compound; space group; system; experimental value; theory; result
SrMoSe4; I41/a; -; -; DD-r2SCANH; calculated minimum direct band gap 1.221 eV
beta-cuprous mercuric iodide; I-42m; +1.5% uniaxial strain along [001]; Cu2HgI4 (I-42m): band gap 1.96 eV (film, optical measurement); HSE06 hybrid DFT; "calculated minimum direct band gap 1.918 eV; E(ε) − E(0) 0.363 meV/atom; uniaxial normal stress (compression negative) 0.223 GPa"
Te2Se; P63mc; -; -; HSE06+D3(BJ); calculated minimum direct band gap 0.729 eV
CdZn3S3Te; P3m1; -1.5% uniaxial strain along [1-100]; -; DD-r2SCANH; calculated minimum direct band gap 1.458 eV
RbAsCl3F; P1; -; -; HSE06 hybrid DFT; calculated minimum direct band gap 5.037 eV
BeS; P4/nmm; -; -; HSE06+D3(BJ); calculated minimum direct band gap 4.211 eV
Sr2BN2Cl; R-3m; -; -; BEEF-vdW; calculated minimum direct band gap 2.970 eV
LaHfNbO6; P-31c; -; -; r2SCAN-L; calculated minimum direct band gap 3.926 eV
Tl3ClBr2; P-3m1; -; -; WC; calculated minimum direct band gap 2.236 eV
In3GaSbAs3; Amm2; +1.2% biaxial strain in the (100) plane; -; HSE06 hybrid DFT; "calculated minimum direct band gap 0.233 eV; E(ε) − E(0) 3.707 meV/atom; average in-plane stress (tensile positive) 1.769 GPa"
MgZnO2; P-3m1; at 10 GPa; MgZnO2 (alloy, P63mc): band gap 4.5 eV (film); DFT-LDA; calculated minimum direct band gap 2.229 eV
Zn6S3Se2Te; P3m1; -; -; HSE06 hybrid DFT; "calculated minimum direct band gap 1.241 eV; directionally averaged hole effective mass (harmonic mean) 0.329 mₑ"